First-principles data

Crystal, Symmetry, measured, Theory, Remark, Result
orthorhombic Nb3SiN, Cmcm, -, r2SCAN, -, "absorption cross section per particle volume (C_abs/V) for a small sphere immersed in water, 400 to 700 nm 12 μm²/μm³; absorption cross section per particle volume (C_abs/V) for a small sphere immersed in water, 700 to 1350 nm 4.4 μm²/μm³"
triclinic lithium plutonium oxide (Li6Pu2O7), P-1, -, r2SCAN+U, -, enthalpy of formation -2.62 eV per atom
orthorhombic lithium hafnium tin sulfide (LiHfSnS4), Imma, -, r2SCAN, -, R(450 nm) 22 %; R(550 nm) 28 %; R(633 nm) 28 %; R(650 nm) 27 %
γ-ZrNiH3, -, -, r2SCAN, -, Zr 4d partial density of states at the Fermi level per eV per Zr atom 0.61; Ni 3d partial density of states at the Fermi level per eV per Ni atom 0.52; H 1s partial density of states at the Fermi level per eV per H atom 0.019
orthorhombic VRhIr intermetallic, Cmcm, -, r2SCAN, -, position of the reflectivity dip 700 nm; reflectance at the dip 63 %
triclinic cesium neptunium fluoride (Cs5Np2F12), P-1, -, r2SCAN+U, -, mean Bader effective charge QB of Cs 0.92 e; mean Bader effective charge QB of Np 2.62 e; mean Bader effective charge QB of F -0.82 e
Ag3PdF7, Cm, -, r2SCAN, -, ΔE(VB1–VB2) 0.02 eV
triclinic C40H28O2P2, P-1, -, r2SCAN+rVV10, -, electron effective mass at 2° from the a axis 3.8 m₀; electron effective mass at 21° from [1−1−1] 18 m₀; electron effective mass at 13° from [01−1] 40 m₀
rhombohedral Sr2Pd6BP, R-3m, -, r2SCAN, -, L* 76; CIELAB a* 0.00; b* value 11; C* 11
orthorhombic Sc2CuGa3 intermetallic, Pmm2, -, r2SCAN, -, Ga 4p orbital occupancy per atom 2.5; centre of gravity of the occupied Ga 4p states with respect to the Fermi energy -3.12 eV
monoclinic Mg3RhBi intermetallic, Pm, -, r2SCAN, -, ħω_p 3.48 eV; root-mean-square Fermi velocity 5.55 ×10⁵ m/s; ρλ 24.8 ×10⁻¹⁶ Ω m²; minimum unscreened plasma frequency 2.03 eV; Drude plasma energy (maximum over directions) 4.63 eV; ρλ along the most favorable axis 15.5 ×10⁻¹⁶ Ω m²
Ti6Sn2O, I4/mmm, -, r2SCAN, -, mean atoms-in-molecules (AIM) basin volume for Ti 13.1 Å^3; mean atoms-in-molecules (AIM) basin volume for Sn 28.4 Å^3; mean atoms-in-molecules (AIM) basin volume for O 10.5 Å^3
orthorhombic calcium iridium arsenide (Ca3Ir2As3), Cmcm, -, r2SCAN, -, ħω_p 3.24 eV; root-mean-square Fermi velocity 4.23 ×10⁵ m/s; ρλ 22.4 ×10⁻¹⁶ Ω m²; minimum unscreened plasma frequency 1.92 eV; Drude plasma energy (maximum over directions) 4.60 eV; ρλ along the most favorable axis 13.2 ×10⁻¹⁶ Ω m²
B-vanadium pentoxide, -, "V2O5 (Pmmn): field gradient asymmetry = 0.04 (for V, by nuclear magnetic resonance, on a single crystal), quadrupole coupling = 0.805 MHz (for V, for ⁵¹V, by nuclear magnetic resonance, on a single crystal)", r2SCAN, -, electric field gradient Vzz at V 4.62 ×10²¹ V/m²; asymmetry parameter of the electric field gradient at V 0.43; absolute value of the nuclear quadrupole coupling constant of vanadium 5.80 MHz; position of the highest-frequency peak in the vanadium NQR spectrum 1.22 MHz
orthorhombic Y2Au3Al intermetallic, Fmmm, -, r2SCAN, -, Au–Al nearest-neighbor distance 2.52 angstrom; Y–Au nearest-neighbor distance 3.12 angstrom
Ti2V4Zn3N3, C2/c, -, r2SCAN, -, (ρλ)_max (worst transport axis) 25.5 ×10⁻¹⁶ Ω m²
orthorhombic AgAuZn5 intermetallic, Imma, -, r2SCAN, -, Ag 4d partial density of states at the Fermi level per eV per Ag atom 0.030; Au 5d partial density of states at the Fermi level per eV per Au atom 0.044; Zn 3d partial density of states at the Fermi level per eV per Zn atom 0.004
tetragonal yttrium iridium palladium boride (YIr2PdB), P4/mmm, -, r2SCAN, -, mean imaginary dielectric constant ε₂ due to interband transitions at wavelengths of 800 to 2500 nm 24
trigonal magnesium rhodium antimonide (Mg2Rh3Sb), P-3m1, -, r2SCAN, "metallic, and in good metals electrons carry most of the heat", bulk-to-shear modulus ratio 2.07; longitudinal wave velocity 5.42 km/s; transverse wave speed cT 2.94 km/s; mean sound velocity vm 3.28 km/s; Debye temp. 394 K; minimum lattice thermal conductivity κ_min 1.0 W/(m·K)
orthorhombic Ca2NiIrSn4 intermetallic, Amm2, -, r2SCAN, -, calculated band gap with SOC 0.00 eV
KC3O3, Fddd, -, r2SCAN, -, elastic stiffness constant C11 55.4 GPa; elastic stiffness constant C12 14.0 GPa; elastic stiffness constant C13 16.7 GPa; elastic stiffness constant C22 20.2 GPa; elastic stiffness constant C23 13.6 GPa; elastic stiffness constant C33 47.7 GPa
CoTaO4, C2/m, -, r2SCAN+U, -, electric field gradient Vzz at Co 3.92 ×10²¹ V/m²; asymmetry parameter of the electric field gradient at Co 0.54; absolute value of the nuclear quadrupole coupling constant of cobalt 39.8 MHz; position of the highest-frequency peak in the cobalt NQR spectrum 8.27 MHz; electric field gradient Vzz at Ta 8.18 ×10²¹ V/m²; asymmetry parameter of the electric field gradient at Ta 0.76
monoclinic Pt2Au2Zn3 intermetallic, C2/m, -, r2SCAN, -, unscreened free-electron (Drude) plasma energy 6.76 eV; lowest principal unscreened plasma frequency 6.13 eV; localized surface plasmon resonance quality factor −ε1/ε2 at 633 nm 0.42; solar absorptance of an opaque sample 32 %; visible light transmission (VLT) through a 10 nm film 28 %; spectral width of the hyperbolic regime 0.00 eV
tetragonal Sr2CaAu4Al3 intermetallic, P-4m2, -, r2SCAN, -, R(450 nm) 61 %; R(550 nm) 66 %; R(633 nm) 72 %; R(650 nm) 72 %